| Crystal | Space group | Method | Remark | Formation energy [eV per atom] | lab value |
|---|---|---|---|---|---|
| Ca5(PO4)3F | P63/m | HSEsol | - | -3.21 | formation enthalpy -13744 kJ/mol for Ca10(PO4)6F2 (fluoroapatite, single crystal, 298 K) |
| YbCl2 | Pbca | vdW-DF2 | - | -2.55 | formation enthalpy -800 kJ/mol (298 K) |
| orthorhombic trinickel boride (Ni3B) | Pnma, No. 62 | PET-OMATPES (a learned potential that was trained on r2SCAN), at its own relaxed structure and not DFT's | - | -0.24 | formation enthalpy -88.9 kJ/mol, or -0.23 eV/atom (orthorhombic, 298 K) |
| WOF4 | P-1 | PBE+U | it relaxed far from the starting structure | -2.81 | WOF4 (C2/m): formation enthalpy -1407 kJ/mol, or -2.43 eV/atom (298 K) |
| rock-salt CoO | Fm-3m | optB88-vdW | - | -0.83 | formation enthalpy -239.3 kJ/mol (cubic, 298 K) |
| cubic niobium nitride (NbN) | Fm-3m, No. 225 | BEEF-vdW, with its ensemble's spread | - | -0.88 | NbN (phase not stated): formation enthalpy -236.4 kJ/mol (298.15 K) |
| δ-aluminum oxyhydroxide | Pmn2_1, No. 31 | vdW-DF-cx | - | -2.39 | AlO(OH) (boehmite, Cmcm): formation enthalpy -236.2 kcal/mol |
| orthorhombic strontium hydroxide (Sr(OH)2) | Pnma, No. 62 | PET-MAD (a learned potential that was trained on r2SCAN), at its own relaxed structure and not DFT's | - | -1.98 | formation enthalpy -959.4 kJ/mol (298 K) |
| hexagonal Ta4AlC3 | P6_3/mmc, No. 194 | HSE06, corrected for spin-orbit coupling | - | -0.62 | - |
| chalcopyrite zinc germanium arsenide | - | OFR2 | - | -0.19 | formation enthalpy -73.2 kJ/mol, or -0.19 eV/atom |
| L21 Ni2NbSn | - | BEEF-vdW | - | -0.19 | - |
| tetragonal rubidium dihydrogen phosphate (RbH2PO4) | I-42d, No. 122 | LAK | - | -1.95 | formation enthalpy -1562.9 kJ/mol (298 K) |
| rock-salt EuSe | Fm-3m | revPBE | - | -1.98 | formation enthalpy -392.4 kJ/mol (rock-salt, 298 K) |
| tetragonal MnNi | P4/mmm, No. 123 | r2SCAN0 | - | -0.48 | - |
| LaAgSb2 | P4/nmm | DFT (LDA) | - | -0.78 | - |
| A15 Mo3Ga | - | BEEF-vdW, with its ensemble's spread | - | -0.14 | formation enthalpy -0.172 eV/atom (powder, high-temperature direct synthesis calorimetry) |
| hexagonal TaFe2 | P6_3/mmc, No. 194 | HSE06+D3 | - | 0.00 | formation enthalpy -13.8 kcal/mol (298 K) |
| orthorhombic lanthanum ferrite | - | DFT-r2SCAN | - | -2.79 | formation enthalpy -1351 kJ/mol (compiled experimental thermochemistry) |
| CdIn2S4 | Fd-3m | r2SCAN0 | - | -0.88 | - |
| orthorhombic silicon disulfide | Ibam, No. 72 | DFT-r2SCAN | - | -0.76 | formation enthalpy -250 kJ/mol (298 K, thermochemical tables) |
| rhombohedral sodium metaborate (NaBO2) | R-3c, No. 167 | DFT-HSE06 | - | -2.34 | formation enthalpy -977 kJ/mol, or -2.531 eV/atom (298 K) |
| antifluorite magnesium silicide | - | DFT (LDA) | - | -0.17 | formation enthalpy -63.59 kJ/mol, or -0.2197 eV/atom (cubic) |
| Co3Al2Si3O12 | Ia-3d | vdW-DF-cx | - | -2.24 | - |
| tenorite (cupric oxide) | - | vdW-DF-cx | - | -0.64 | formation enthalpy -37.6 kcal/mol (tenorite, 298 K) |
| hexagonal rhenium diboride | - | MACE-MPA-0 (a learned potential that was trained on PBE), at its own relaxed structure and not DFT's | - | -0.44 | - |
| cubic cesium silver bismuth chloride | - | r2SCAN+D3 | - | -1.64 | - |
| monoclinic Ba2B6O9(OH)4 | P2_1, No. 4 | r2SCAN+D4 | - | -2.46 | - |
| chalcopyrite silver aluminum selenide | - | RPBE | - | -0.60 | - |
| sphene (calcium titanium silicate) | C2/c, No. 15 | DFT-PBE | - | -3.04 | CaTiSiO5 (P21/c): formation enthalpy -613.6 kcal/mol (298 K) |
| beta-brass (CuZn) | Pm-3m | HSE06+D3 | - | -0.13 | formation enthalpy -23.9 kJ/mol |
| cubic ZrTe3O8 | Ia-3, No. 206 | B3LYP | - | -1.68 | - |
| A15 Nb3Sn | Pm-3n | vdW-DF2 | - | 0.01 | NbSn0.3333 (alloy, Pm-3n): formation enthalpy -21.59 kJ/mol (298 K, Knudsen effusion mass spectrometry at high temperature) |